Computed values

* Au2Ag3In5Sn2 (Cm), +1% biaxial strain in the (001) plane: GGA-PBEsol V/N 21.8 Å³ per atom
* LaScNiO4 (I4mm), at 4 GPa: MACE-MPA-0 (machine-learned potential) V/N 12.0 Å³ per atom
* Nb3AsP2 (Cm, no. 8), ordering with Cm symmetry, 25% of pairs unlike: PET-MAD-S 1.6 (machine-learned potential) V/N 16.5 Å³ per atom
* ThSi (P63/mmc, no. 194), uniaxial [0001] strain of +1.5%: DFT-LDA V/N 32.5 Å³ per atom [experiment: unstrained ThSi (Pnma): volume 24.08 Å³/atom (diffraction)]
* Nb3TiN2 (Imm2, no. 44): r²SCAN V/N 13.3 Å³ per atom
* W2CaBaO8 (I-4, no. 82), under 15 GPa: r²SCAN V/N 12.9 Å³ per atom
* GeSi2N4 (Pm), +1% uniaxial strain along [100]: GGA-PBE V/N 11.3 Å³ per atom
* Ti2ZrHfO8 (Cmm2, no. 35), uniaxial [100] strain of -0.5%: r²SCAN V/N 11.5 Å³ per atom
* NiCoSi4 (C2/m, no. 12), -1.6% (001) biaxial strain: GGA-PBEsol V/N 12.4 Å³ per atom
* Ni2Mn2Nb9Ge (I4/mcm, no. 140): GGA-PBE V/N 16.1 Å³ per atom
* Be2RbBO3F2 (R32, no. 155), uniaxial [0001] strain of -3%: GGA-PBEsol V/N 12.3 Å³ per atom [experiment: unstrained Be2RbBO3F2 (R32): volume 12.53 Å³/atom (293 K, diffraction)]
* HfZrSr2O6 (Amm2, no. 38), under 2 GPa: AM05 V/N 13.8 Å³ per atom